Computed values

cobalt disulphide (Pa-3) by DFT (r2SCAN) → atomic volume 14.1 Å³ per atom; vs expt.: volume = 14.16 Å³/atom (295 K, diffraction)
wurtzite-stannite Cu2CdSiSe4 by hybrid DFT (HSE06) → atomic volume 22.8 Å³ per atom
Zr3Bi (I-4) by DFT (r2SCAN) → atomic volume 24.2 Å³ per atom
Y3CTe (Cmcm) by DFT (r2SCAN) → atomic volume 23.5 Å³ per atom
Ti2CN (R-3m) by optB86b-vdW → atomic volume 9.7 Å³ per atom
ZnNiF6 (R-3) by DFT (r2SCAN) → atomic volume 11.1 Å³ per atom
Cs2AgNdBr6 (Fm-3m) by r2SCAN+rVV10 → atomic volume 36.4 Å³ per atom
Tb2Fe17C2 (C2/m) by DFT (r2SCAN) → atomic volume 12.8 Å³ per atom
YSnF7 (P2_1) by r2SCAN0 → atomic volume 14.8 Å³ per atom; vs expt.: volume = 14.43 Å³/atom (293 K, diffraction)
Lu2Co2Zn (Cmmm) by DFT (r2SCAN) → atomic volume 18.2 Å³ per atom
CaMgS2 (R-3m) by r2SCAN+rVV10 → atomic volume 20.1 Å³ per atom
MgHgTe2 (P-4m2) by hybrid DFT (HSE06) → atomic volume 34.5 Å³ per atom
Sc5Se3 (Pnma) by DFT (r2SCAN) → atomic volume 19.6 Å³ per atom
Zr3SiO8 (I-42m) by r2SCAN+rVV10 → atomic volume 10.7 Å³ per atom
dicesium trisulfide (Cmc2_1) by r2SCAN+rVV10 → atomic volume 33.4 Å³ per atom; vs expt.: volume = 34.21 Å³/atom (diffraction)
9R-barium manganese trioxide by DFT (r2SCAN) → atomic volume 12.9 Å³ per atom; vs expt.: volume = 12.93 Å³/atom (diffraction)